Crystal & Space group & measured & Method & ΔHf [eV atom⁻¹] \\
\hline
HgI7 (mercury iodide) & P-1 & - & r2SCAN+rVV10 & -0.07 \\
Ba3Pd4Tl4 intermetallic & Immm & - & DFT-r2SCAN & -0.54 \\
Gd3WO6(BO3) & P63 & - & DFT-r2SCAN & -3.27 \\
CrB-type NiHf & - & formation enthalpy = -96.6 kJ/mol (298 K, direct synthesis calorimetry) & DFT-r2SCAN & -0.50 \\
Ho2AlS (holmium aluminum sulfide) & Cmcm & - & r2SCAN+rVV10 & -1.40 \\
double perovskite CaSr2TeO6 & - & - & DFT-r2SCAN & -2.62 \\
ZrAuGa & P-6m2 & - & DFT-PBEsol & -0.67 \\
GaZnPS & R3m & - & HSE06+D3 & -0.71 \\